Simulation summary

NdCuCl4 in I4_1/a
functional: r2SCAN+rVV10
remark: 4f moments left out
magnetization M: 0.00 μB/atom

CsY4Ge5 in Cmcm, (010) slab
functional: r2SCAN meta-GGA
E_vac − EF: 1.81 eV

SiS2 in I-42d
functional: r2SCAN meta-GGA
modulus of rigidity (G): 4 GPa
Young's modulus: 10 GPa

Mg4FeO5 in I4/m
functional: r2SCAN+U
atomic volume: 9.5 Å3/atom

Zn8Ti6V6N9 in P-3
functional: r2SCAN meta-GGA
largest atomic magnetic moment: 0.96 μ_B
net magnetization: 0.00 T
absolute value of the spin polarization at EF: 0.00 %
energy by which FM order is favored over the best competing order: -12 meV per magnetic atom

MoCd7As16 in I222, (011) slab
functional: r2SCAN meta-GGA
specific surface energy: 0.48 J m-2

Zr6Cu3P8 in P-6m2
functional: r2SCAN meta-GGA
density: 5.45 g cm⁻³
E_hull (compound itself excluded from the hull): 85 meV per atom
cohesive energy: 5.37 eV/atom
density of states at the Fermi energy: 0.28 per eV per atom

Zr3C2 in Fddd
functional: r2SCAN meta-GGA
bulk modulus K: 162 GPa

Y6N7 in P4/mmm
functional: r2SCAN meta-GGA
remark: the magnetic order is undecided
magnetization M: 0.07 μB/atom

NiAl2O4 in Fd-3m
functional: r2SCAN meta-GGA
magnetization M: 0.00 μB/atom

AgGaS2 in Pna2_1
functional: r2SCAN+rVV10
bulk modulus K: 71 GPa
experiment: AgGaS2 (I-42d): bulk modulus 60 GPa (give or take 8, by high-pressure x-ray diffraction)

Ba3H5I in Cmcm
functional: r2SCAN meta-GGA
magnetization M: 0.00 μB/atom

WC-type ZrTe
functional: r2SCAN+rVV10
bulk modulus K: 104 GPa

Na2PbS2 in P-3
functional: HSE06 hybrid DFT
computed electronic band gap: 2.42 eV

SrPbSeS in P4/mmm
functional: r2SCAN+rVV10
modulus of rigidity (G): 30 GPa
Young's modulus: 76 GPa

MgZr3Sn3O13 in P63
functional: HSE06 hybrid DFT
computed electronic band gap: 5.33 eV

MnSiTe3 in R-3, elements: metals
functional: r2SCAN meta-GGA
minimum swap energy ΔE_swap over pairs of unlike atoms: 1.58 eV

black ZnP2, Si_{P}
functional: the study of a defect (r2SCAN, against HSE06's band edges)
defect formation energy E_f (EF at midgap, most favorable chemical potentials): 1.28 eV

KMoTe2 in P-1
functional: HSE06 hybrid DFT
computed electronic band gap: 1.13 eV

Sc7TiAs8 in Fm-3m
functional: r2SCAN meta-GGA
bulk modulus K: 96 GPa

AlCrS3 in Cmc21
functional: r2SCAN+rVV10
modulus of rigidity (G): 26 GPa
Young's modulus: 65 GPa

La2Sn2O7 pyrochlore
functional: r2SCAN meta-GGA
bulk modulus K: 173 GPa
experiment: bulk modulus 183 GPa (powder, synchrotron XRD in diamond anvil cell)

Ti2Fe3Al in P6_3/mmc
functional: r2SCAN meta-GGA
magnetization M: 0.59 μB/atom

Ba5Sn3 in P63/mcm
functional: r2SCAN+rVV10
formation enthalpy: -0.70 eV/atom